Simulation summary

* C3H4AgN3 (Pna21): r2SCAN and r2SCAN+rVV10 electronic permittivity 3.16, ionic permittivity 0.88, refractive index 1.78, birefringence 0.206, reflectance below the gap 0.079, electronic polarisability 10.7 Å³ per formula unit
* CaMg2MnS4 (I4/mmm): r2SCAN and HSE06 electronic permittivity 5.32, ionic permittivity 17.4, refractive index 2.31, birefringence 0.022, reflectance below the gap 0.156, electronic polarisability 21.5 Å³ per formula unit
* In2Mg2Se5 (#164): HSE06 electronic permittivity 6.16, refractive index 2.48, birefringence 0.059, reflectance below the gap 0.181, electronic polarisability 34.7 Å³ per formula unit
* CoAg3F6 (#14): r2SCAN+U and HSE06 electronic permittivity 3.13, ionic permittivity 5.91, refractive index 1.77, birefringence 0.061, reflectance below the gap 0.077, electronic polarisability 13.5 Å³ per formula unit
* Co2SeO3F2 (#62): r2SCAN+U and HSE06 electronic permittivity 3.17, ionic permittivity 3.86, refractive index 1.78, birefringence 0.128, reflectance below the gap 0.079, electronic polarisability 9.77 Å³ per formula unit
* PdK2CsF5 (#127): r²SCAN electronic permittivity 2.37, ionic permittivity 4.08, refractive index 1.54, birefringence 0.012, reflectance below the gap 0.045, electronic polarisability 12.4 Å³ per formula unit
* MoTe4Br (#2): r2SCAN and r2SCAN+rVV10 electronic permittivity 10.2, ionic permittivity 8.44, refractive index 3.20, birefringence 0.591, reflectance below the gap 0.275, electronic polarisability 33.0 Å³ per formula unit
* NaGdCoWO6 (P21): r2SCAN+U and HSE06 electronic permittivity 4.35, ionic permittivity 13.2, refractive index 2.09, birefringence 0.064, reflectance below the gap 0.124, electronic polarisability 14.7 Å³ per formula unit
* PtMnF6 (#148): r2SCAN+U and HSE06 electronic permittivity 2.94, ionic permittivity 2.39, refractive index 1.71, birefringence 0.052, reflectance below the gap 0.069, electronic polarisability 9.92 Å³ per formula unit
* NbBa3NaO6 (#167): HSE06 electronic permittivity 3.79, refractive index 1.95, birefringence 0.065, reflectance below the gap 0.103, electronic polarisability 21.0 Å³ per formula unit
* Mo2WSe4S2 (#156): HSE06 electronic permittivity 11.2, refractive index 3.35, birefringence 1.493, reflectance below the gap 0.292, electronic polarisability 33.8 Å³ per formula unit
* MgCa3O4 (#123): HSE06 electronic permittivity 3.32, refractive index 1.82, birefringence 0.010, reflectance below the gap 0.085, electronic polarisability 10.7 Å³ per formula unit
* HgNH2Cl (#51): HSE06 electronic permittivity 3.44, refractive index 1.86, birefringence 0.162, reflectance below the gap 0.090, electronic polarisability 8.00 Å³ per formula unit
* Hf2Ru3Sb2 (R3m): r²SCAN electronic permittivity 23.0, ionic permittivity 19.2, refractive index 4.79, birefringence 0.093, reflectance below the gap 0.429, electronic polarisability 26.6 Å³ per formula unit
* BiYO3 (#62): HSE06 electronic permittivity 4.83, refractive index 2.20, birefringence 0.069, reflectance below the gap 0.140, electronic polarisability 10.1 Å³ per formula unit
* Y2CoCrO6 (P21/c): HSE06 electronic permittivity 5.05, refractive index 2.25, birefringence 0.038, reflectance below the gap 0.147, electronic polarisability 14.6 Å³ per formula unit
* cryolite-type ScNa3Cl6: r²SCAN electronic permittivity 2.79, ionic permittivity 7.24, refractive index 1.67, birefringence 0.012, reflectance below the gap 0.063, electronic polarisability 21.0 Å³ per formula unit
* B6O (#63): r²SCAN electronic permittivity 5.60, ionic permittivity 0.69, refractive index 2.37, birefringence 0.124, reflectance below the gap 0.165, electronic polarisability 7.39 Å³ per formula unit
* NbCsB2O6 (#31): r²SCAN electronic permittivity 3.23, ionic permittivity 6.40, refractive index 1.80, birefringence 0.074, reflectance below the gap 0.081, electronic polarisability 15.1 Å³ per formula unit
* GaBeCuSe3 (#8): r²SCAN electronic permittivity 7.68, ionic permittivity 2.31, refractive index 2.77, birefringence 0.077, reflectance below the gap 0.221, electronic polarisability 19.9 Å³ per formula unit
* ZnMg2LaP3 (#194): HSE06 electronic permittivity 8.60, refractive index 2.93, birefringence 0.223, reflectance below the gap 0.241, electronic polarisability 27.2 Å³ per formula unit
* VCsP2S7 (#5): r2SCAN and HSE06 electronic permittivity 4.47, ionic permittivity 5.06, refractive index 2.11, birefringence 0.480, reflectance below the gap 0.128, electronic polarisability 36.8 Å³ per formula unit
* Ti3Sc4O12 (#1): r²SCAN electronic permittivity 5.36, ionic permittivity 24.8, refractive index 2.31, birefringence 0.081, reflectance below the gap 0.157, electronic polarisability 28.7 Å³ per formula unit
* BeCdTe2 (#122): HSE06 electronic permittivity 7.10, refractive index 2.66, birefringence 0.079, reflectance below the gap 0.206, electronic polarisability 17.8 Å³ per formula unit
* Ca4Te3S (#13): HSE06 electronic permittivity 5.48, refractive index 2.34, birefringence 0.005, reflectance below the gap 0.161, electronic polarisability 33.9 Å³ per formula unit
* ZnCd2Se3 (#44): r2SCAN and r2SCAN+rVV10 electronic permittivity 6.52, ionic permittivity 3.29, refractive index 2.55, birefringence 0.011, reflectance below the gap 0.191, electronic polarisability 24.4 Å³ per formula unit
* monoclinic double perovskite NbSmSr2O6: HSE06 electronic permittivity 4.05, refractive index 2.01, birefringence 0.012, reflectance below the gap 0.113, electronic polarisability 17.5 Å³ per formula unit
* Cs2NaFeC6N6 (#14): HSE06 electronic permittivity 2.43, refractive index 1.56, birefringence 0.016, reflectance below the gap 0.047, electronic polarisability 24.1 Å³ per formula unit
* chalcopyrite ZnSiP2 (I-42d): HSE06 electronic permittivity 8.87, refractive index 2.98, birefringence 0.013, reflectance below the gap 0.247, electronic polarisability 13.1 Å³ per formula unit; vs expt.: electronic permittivity 9.68 (along c, 300 K, infrared reflectivity), refractive index 3.06 (at 900 nm, in the basal plane, 300 K), size of the birefringence 0.007 (at 2066 nm, 300 K)
* Ba2CoRuO6 (C2/m): HSE06 electronic permittivity 5.95, refractive index 2.44, birefringence 0.410, reflectance below the gap 0.175, electronic polarisability 19.8 Å³ per formula unit
* PdRuHf2Sb2 (#122): HSE06 electronic permittivity 15.1, refractive index 3.88, birefringence 0.023, reflectance below the gap 0.348, electronic polarisability 24.6 Å³ per formula unit
* zinc-blende ZnS (#216): r²SCAN electronic permittivity 5.43, ionic permittivity 3.09, refractive index 2.33, birefringence 0.000, reflectance below the gap 0.160, electronic polarisability 5.57 Å³ per formula unit; vs expt.: electronic permittivity 5.13, refractive index 2.37 (sphalerite, at 589 nm, mineral); ZnS (wurtzite, P63mc): size of the birefringence 0.02